compound  space group  case  theory  result  measured
zinc-blende gallium nitride  F4̄3m  -  r²SCAN  volume 11.4 A^3/atom  GaN (P63mc): volume = 11.52 Å³/atom (diffraction)
germanium nitride  I4̄3d  C substituting for N, 6.25% C doping  GGA-PBE  a 6.897 Å; average distance from the impurity site to the 3 nearest atoms 1.917 Å; volume change per atom 1.026 %  -